Compound & Space group & Case & Theory & Remark & Result & measured \\
\hline
hexagonal molybdenum phosphide & - & +1.6% uniaxial strain parallel to [0001] & r2SCAN & - & basal-plane resistivity due to electron-phonon scattering at 300 K 12.98 μΩ·cm; e-ph resistivity at 300 K (I ∥ c) 9.481 μΩ·cm; total EPC strength λ 0.290; electronic mean free path at T = 300 K 10.41 nm & - \\
tetragonal NbTiC2 & P4/mmm & - & r2SCAN & - & basal-plane resistivity due to electron-phonon scattering at 300 K 19.54 μΩ·cm; e-ph resistivity at 300 K (I ∥ c) 16.77 μΩ·cm; total EPC strength λ 0.586; electronic mean free path at T = 300 K 5.557 nm & - \\
hexagonal titanium diboride (TiB2) & P6/mmm & with the lattice vectors of ZrB2 & r2SCAN & - & basal-plane resistivity due to electron-phonon scattering at 300 K 13.04 μΩ·cm; e-ph resistivity at 300 K (I ∥ c) 15.34 μΩ·cm; total EPC strength λ 0.153; electronic mean free path at T = 300 K 19.66 nm & unstrained TiB2 (P6/mmm): resistivity 7.4 μΩ cm (polycrystal, 99% dense, 298 K, four-point ac impedance), resistivity 6.5 μΩ cm (single crystal, along c, 293 K) \\
rhombohedral Ga2Li3 & R-3m & - & PBEsol & - & basal-plane resistivity due to electron-phonon scattering at 300 K 10.49 μΩ·cm; e-ph resistivity at 300 K (I ∥ c) 14.66 μΩ·cm; total EPC strength λ 0.345; electronic mean free path at T = 300 K 13.36 nm & - \\
tetragonal Al4Ag & I4/m & - & PBEsol & - & basal-plane resistivity due to electron-phonon scattering at 300 K 6.824 μΩ·cm; e-ph resistivity at 300 K (I ∥ c) 5.664 μΩ·cm; total EPC strength λ 0.516; electronic mean free path at T = 300 K 12.28 nm & - \\
trigonal Ga3Ni2 & P-3m1 & - & PBEsol & - & basal-plane resistivity due to electron-phonon scattering at 300 K 6.405 μΩ·cm; e-ph resistivity at 300 K (I ∥ c) 9.241 μΩ·cm; total EPC strength λ 0.177; electronic mean free path at T = 300 K 19.38 nm & - \\
ε-tantalum nitride & P-62m & - & PBEsol & - & basal-plane resistivity due to electron-phonon scattering at 300 K 10.56 μΩ·cm; e-ph resistivity at 300 K (I ∥ c) 10.82 μΩ·cm; total EPC strength λ 0.113; electronic mean free path at T = 300 K 33.61 nm & resistivity 128 μΩ cm (ε) \\
hexagonal tantalum phosphide (TaP) & P63/mmc & with the lattice vectors of VP & r2SCAN & - & basal-plane resistivity due to electron-phonon scattering at 300 K 16.57 μΩ·cm; e-ph resistivity at 300 K (I ∥ c) 12.76 μΩ·cm; electronic mean free path at T = 300 K 10.96 nm & unstrained TaP (I41md): resistivity 77.98 μΩ cm (single crystal, in the basal plane, 300 K, dc transport in a PPMS) \\
ε-TiH2 & I4/mmm & - & r2SCAN & - & basal-plane resistivity due to electron-phonon scattering at 300 K 23.13 μΩ·cm; e-ph resistivity at 300 K (I ∥ c) 21.54 μΩ·cm; total EPC strength λ 0.243; electronic mean free path at T = 300 K 7.793 nm & TiH2 (Fm-3m): resistivity 71 μΩ cm (polycrystal, 298 K, AC impedance at 10 Hz) \\
tetragonal dihafnium silicide (Hf2Si) & I4/mcm & - & r2SCAN & - & basal-plane resistivity due to electron-phonon scattering at 300 K 34.61 μΩ·cm; e-ph resistivity at 300 K (I ∥ c) 14.14 μΩ·cm; total EPC strength λ 0.254; electronic mean free path at T = 300 K 10.26 nm & - \\
face-centered cubic silver & - & (001) plane strained biaxially by +0.75% & r2SCAN & doubtful: the k-mesh, or the interpolation on it, may be too coarse & basal-plane resistivity due to electron-phonon scattering at 300 K 1.782 μΩ·cm; e-ph resistivity at 300 K (I ∥ c) 1.773 μΩ·cm; total EPC strength λ 0.140; electronic mean free path at T = 300 K 49.38 nm & unstrained Ag (Fm-3m): resistivity 1.62 μΩ cm (300 K, conductivity), resistivity 1.59 μΩ cm (bulk), electron–phonon coupling constant 0.11 (tunnelling) \\
B2 cobalt aluminide & Pm-3m & -1% uniaxial strain parallel to [001] & PBEsol & - & basal-plane resistivity due to electron-phonon scattering at 300 K 3.749 μΩ·cm; e-ph resistivity at 300 K (I ∥ c) 3.872 μΩ·cm; total EPC strength λ 0.064; electronic mean free path at T = 300 K 63.86 nm & unstrained CoAl (Pm-3m): resistivity 14 μΩ cm (295 K) \\
epsilon-hafnium dihydride & - & (001) plane strained biaxially by +0.8% & r2SCAN & - & basal-plane resistivity due to electron-phonon scattering at 300 K 12.05 μΩ·cm; e-ph resistivity at 300 K (I ∥ c) 12.45 μΩ·cm; total EPC strength λ 0.213; electronic mean free path at T = 300 K 17.11 nm & - \\
AlB2-type hafnium diboride & - & at 10 GPa & PBEsol & doubtful & basal-plane resistivity due to electron-phonon scattering at 300 K 3.840 μΩ·cm; e-ph resistivity at 300 K (I ∥ c) 4.779 μΩ·cm & HfB2 (P6/mmm) at ambient pressure: resistivity 11 μΩ cm, resistivity 10 μΩ cm \\
AlTi2C MAX phase & P63/mmc & - & r2SCAN & - & basal-plane resistivity due to electron-phonon scattering at 300 K 8.395 μΩ·cm; e-ph resistivity at 300 K (I ∥ c) 32.37 μΩ·cm; total EPC strength λ 0.162; electronic mean free path at T = 300 K 15.68 nm & resistivity 22.6 μΩ cm (298 K, electrical conductivity), resistivity 36 μΩ cm (211 MAX phase, 300 K) \\
rhombohedral Hf2CP & R-3m & - & PBEsol & - & basal-plane resistivity due to electron-phonon scattering at 300 K 15.02 μΩ·cm; e-ph resistivity at 300 K (I ∥ c) 37.92 μΩ·cm; total EPC strength λ 0.441; electronic mean free path at T = 300 K 7.170 nm & - \\